Within r²SCAN, MoSn15Ge16Si31As (P1) is found to have a calculated band gap of 0.2 eV.

V2Gd2O2Se3 (31-1) (C2/m, No. 12) was studied in r²SCAN, where its surface energy equals 0.8 J/m2.

Within r2SCAN+U, inverse spinel Mn2NiO4 (P4_122, No. 91) is found to have a bulk modulus of 179 GPa. When Mn2NiO4 (Fd-3m) is measured, the bulk modulus is 206 GPa.

Ni8GeSi7 (P-1) was studied in r²SCAN, where its adsorption energy of H2O by r2SCAN equals -0.62 eV, its adsorption energy of NH3 by r2SCAN equals -1.04 eV and its adsorption energy of H2O less that of NH3 by r2SCAN equals 0.42 eV.

Lu2CaO4 (Pnma, No. 62) was studied in an estimate of Ce³⁺'s light (PBEsol ΔSCF and a learned potential's force constants, scaled to measurement), where its estimated energy of Ce³⁺'s 5d-4f emission equals 2.36 eV.

Within r2SCAN, with faces that a learned potential relaxed and DFT didn't, Ni2Zr4N (Fd-3m, No. 227) is found to have a formation energy of a 5 nm particle, from slabs that a learned potential relaxed and DFT didn't of -0.553 eV per atom.

Within r²SCAN, K2Ge2SiO7 (P2_1, No. 4) is found to have a bulk modulus of 63 GPa.

MgLi6O4 (Cmcm, No. 63) was studied in r²SCAN, where its shear modulus equals 61 GPa and its Young's modulus equals 147 GPa.